BEEF-vdW, on RPBE's structures gives Pt2 Rh1 Sn4(0001) [R-3m] an adsorption energy of OH by BEEF-vdW of -0.12 eV, an adsorption energy of OOH by BEEF-vdW of 3.09 eV and an adsorption energy of OH less that of OOH by BEEF-vdW of -3.22 eV.
DFT (r2SCAN) gives B5 In1 Mo5 [Cmmm] a volume of 12 Å³/atom.
DFT (r2SCAN) predicts that La2SnO5 [Pnma] has a shear modulus of 52 GPa and a Young's modulus of 138 GPa.
r2SCAN+rVV10 predicts that Rh5Bi8 [C2/m] has a shear modulus of 22 GPa and a Young's modulus of 59 GPa.
DFT (r2SCAN) gives La5 Ru1 S4 [I4/m] a shear modulus of 33 GPa and a Young's modulus of 85 GPa.
DFT (r2SCAN) gives Cs1 Os2 Sc3 Sn1(001) [I4/mmm] a work function of 1.1 eV.
G0W0@r2SCAN, before the exciton predicts that Cs2 K5 Sb1 Te2 [I4/mmm] has a calculated band gap by G0W0, before the exciton of 2.30 eV.
DFT (r2SCAN) gives ordered Hf₀.₂Ti₀.₈N [I4/m] a formation energy of -1.9 eV/atom.
r2SCAN+rVV10 predicts that 1T-platinum disulfide [P-3m1] has a calculated band gap of 0.8 eV. As measured, it has a band gap of 0.7 eV (powder, quoted from Hulliger).
DFT-PBEsol predicts that B4 Sc1 W3(100) [Amm2] has a work function of 2.9 eV.
DFT (r2SCAN) predicts that Cs1 Ga1 Se2 [C2/c] has a volume of 35 Å³/atom.
DFT (r2SCAN) predicts that Ba4 N1 O13 Ti6 [Fmm2] has a net magnetic moment of 0.0 μB/atom.
r2SCAN+rVV10 predicts that Ta14S29 [P1] has a density of 6.75 g/cm³, an energy above competing phases of 46 meV/atom, a cohesive energy of 5.93 eV/atom and a states at Fermi level of 0.21 per eV per atom.
r2SCAN+U predicts that VO2 [C2/c] (remark: the magnetic order is undecided) has a largest atomic moment of 1.50 μB, a magnetisation of 0.33 T and a lead of parallel spins over the best other order of 1 meV per magnetic atom.
DFT (r2SCAN) gives L21 Pd₂TiIn(111) a surface energy of 1.6 J/m2.
r2SCAN+rVV10 gives Os1 Ru1 Te4(110) [P2/m] a surface energy of 1.1 J/m2.
r2SCAN+rVV10 predicts that Ba2O(O2) [C2/m] has a volume of 18 Å³/atom.
DFT (r2SCAN) predicts that Pt3 Th1 [P6₃/mmc] has a net magnetic moment of 0.0 μB/atom.
DFT (r2SCAN) gives the (010) surface of NaSc7V7O28(ClO4) [Fmm2] a surface energy of 0.5 J/m2.
DFT (r2SCAN) predicts that Al1 La3 Ni1 S7(10-10) [P6₃] (remark: on (10−10), C next to La and Ni, H to S) has an energy of CH4's fragments side by side in r2SCAN of 0.86 eV.
DFT (r2SCAN) gives C3 Hf3 N1 Zr1 [Pm-3m] a bulk modulus of 253 GPa.
r2SCAN+U (on a learned potential's structures, which DFT didn't relax again where its forces were small, with any size correction from that potential's own relaxations) gives Mg3 O4 V1 [Pm-3m] (ion: O, by: vacancy, charge: 0, directions: 1) a migration barrier for O by vacancies in a neutral cell along the easiest path of 4.65 eV.
a learned potential, harmonic, on a structure that the potential relaxed and DFT didn't gives Cu7 O32 Pb1 W8 [C2] (element: Pb) a lowest optical phonon at Γ (negative if imaginary) by a learned potential of 62 cm⁻¹, a highest phonon at Γ without the LO shift by a learned potential of 931 cm⁻¹, a lowest phonon among the waves that double the cell (negative if imaginary) by a learned potential of 20 cm⁻¹, a most imaginary phonon (negative, or 0 if there is none) by a learned potential of 0 cm⁻¹, a top of the phonon spectrum by a learned potential of 937 cm⁻¹ and a mean phonon frequency by a learned potential of 380 cm⁻¹.
r2SCAN+rVV10 gives Rh3Bi4 [C2/m] a volume of 22 Å³/atom.
DFT (r2SCAN) predicts that La3 N1 Sb1 [Cmcm] has a volume of 27 Å³/atom.
DFT (r2SCAN) gives the (100) surface of Fe3Co4Ge [P4/mmm] a surface energy of 2.3 J/m2.
DFT (r2SCAN) predicts that α-PbO2-type germanium dioxide [Pbcn] has an electronic permittivity by r2SCAN of 4.08. Experiment gives GeO2 (P42/mnm) an electronic permittivity of 4.1 (in the basal plane).
DFT (r2SCAN) predicts that Cu1 N2 Ni6 Zn1 [Pm-3m] has a bulk modulus of 220 GPa.
DFT (r2SCAN) gives Gd1 O16 W1 Zr6 [I422] a density of 6.98 g/cm³, an energy above competing phases of 68 meV/atom and a cohesive energy of 7.28 eV/atom.
hybrid DFT (HSE06) gives Ag1 K1 La2 Te4 [P2₁/c] a calculated band gap of 2.0 eV.
DFT (r2SCAN) gives gadolinium pyrosilicate (Gd₂Si₂O₇) [P4₁2₁2] (remark: the magnetic order is undecided) a largest atomic moment of 6.84 μB, a magnetisation of 0.00 T and a lead of parallel spins over the best other order of -2 meV per magnetic atom.
DFT (r2SCAN) predicts that Sc5Ir4Ga [P4/m] has a shear modulus of 75 GPa and a Young's modulus of 193 GPa.